formula	space group	system	experiment	method	remark	result
LiLaIn₆	P4/mmm	-	-	DFT (PBEsol)	-	density of states within about 0.4 eV of the Fermi energy 0.483 states/eV per atom
HfTiSe2Te2	P3m1	-	-	DFT (PBE)	doubtful	density of states within about 0.4 eV of the Fermi energy 0.301 states/eV per atom
TiNbB₂	Amm2	Bᵢ⁰ defect, 28-atom supercell	-	DFT (PBEsol)	-	density of states within about 0.4 eV of the Fermi energy 0.353 states/eV per atom
HfTiVN₃ (010)	Imm2	4.4-Å-thick slab	-	optB88-vdW	doubtful	max. atomic spin moment ms 0.736 Bohr magnetons
TiCl₄	P2/c	-	TiCl4 (P21/c): volume = 29.62 Å³/atom (150 K, diffraction)	vdW-DF-cx	-	average volume per atom 24.7 Å3/atom
CaGa₂ (11-20)	P6₃/mmc	4.5-Å-thick slab	-	DFT (PBE)	-	computed band gap Eg 0.00 eV
Ca₄BiAs	I4mm	P_As defect, substitution level 1/5	-	DFT (PBEsol)	-	a 4.644 Å; c-axis lattice parameter 16.27 Å; average distance from the dopant site to its 9 nearest neighbors 3.170 Å; change in cell volume per atom -0.559 %
NbW2Mo2C5	P3m1	Fe substituting for W (site 2 of 2), 1 in 8	-	r²SCAN+rVV10	-	density of states within about 0.4 eV of the Fermi energy 0.269 states/eV per atom
body-centered cubic V	-	-	-	DFT (PBE)	-	density of states within about 0.2 eV of the Fermi energy 1.795 states/eV per atom; Fermi velocity averaged over the Fermi surface 3.904 10⁵ m/s
WIrO₄ (100)	P-42₁m	9.2-Å-thick slab	-	DFT-LDA	doubtful: it includes the strain energy of another functional's geometry	γ_surf 1.65 J/m2
Ti12BCSi4	P-62m	-	-	DFT (PBE)	-	density of states within about 0.4 eV of the Fermi energy 0.618 states/eV per atom; mixing enthalpy with respect to P-62m Ti₆BSi₂ and P-62m Ti₆CSi₂ -3.268 meV per atom
GeSb₂Se₂Te₂	R3m	isolated sheet, 1 layer thick	-	DFT (PBEsol)	doubtful	conduction band minimum below the vacuum level 5.31 eV